Crystal & Symmetry & Case & Method & Remark & Result & experiment \\
\hline
tetragonal La$_{2}$BiO$_{2}$ & I4/mmm & -0.8% equibiaxial strain in (001) & SevenNet-l3i5 (machine-learned potential) & - & energy relative to the unstrained cell 1.014 meV/atom; mean in-plane stress, positive in tension -0.843 GPa & - \\
tetragonal ZrIn$_{2}$Ga & P4/mmm & - & DFT-LDA & doubtful: it includes the strain energy of another functional's geometry & formation energy -0.33 eV per atom & - \\
tetragonal MgPt$_{2}$In & P4/mmm & - & r2SCAN meta-GGA & - & lattice constant a 4.182 Å; lattice constant c 3.774 Å; density 13.32 g/cm³; mean distance to the nearest neighbour 2.817 Å & - \\
ZnTe & F-43m & +0.75% biaxial strain in the (111) plane & Stillinger-Weber (force field) & - & volume 28.6 Å³ per atom & unstrained ZnTe (F-43m): volume = 28.08 Å³/atom (diffraction) \\
trigonal Fe$_{5}$Sn & P-3m1 & - & PET-OMat-S (machine-learned potential) & - & formation energy 0.05 eV per atom & - \\
orthorhombic W$_{3}$Ta$_{8}$Mo & Immm & P = 16 GPa & r2SCAN meta-GGA & - & theoretical band gap 0.00 eV & - \\
4H-SiC & - & under uniaxial strain of +2.4% in the [11-20] direction & MEAM (force field) & - & volume 10.5 Å³ per atom & unstrained SiC (24-layer polytype, R3m): volume = 10.37 Å³/atom (diffraction) \\
ZnPbP2 & I-42d & - & PET-OMAD-S (machine-learned potential) & - & bulk modulus 61 GPa & - \\
CdZnSn2Bi4 & I-4 & at 4.5 GPa & r2SCAN+SOC & - & volume 33.3 Å³ per atom & - \\
orthorhombic SrAu$_{2}$Zn$_{2}$ & Fmmm & - & BLYP & - & volume 23.2 Å³ per atom & - \\
B19 WIr & Pmma & +1.6% biaxial strain in the (001) plane & r2SCAN meta-GGA & without LO-TO splitting & highest zone-center phonon frequency 184 cm⁻¹ & - \\
rhombohedral In$_{3}$GaSe$_{2}$S$_{2}$ & R3m & -1% equibiaxial strain in (0001) & N12-SX & - & theoretical smallest direct gap 1.817 eV & - \\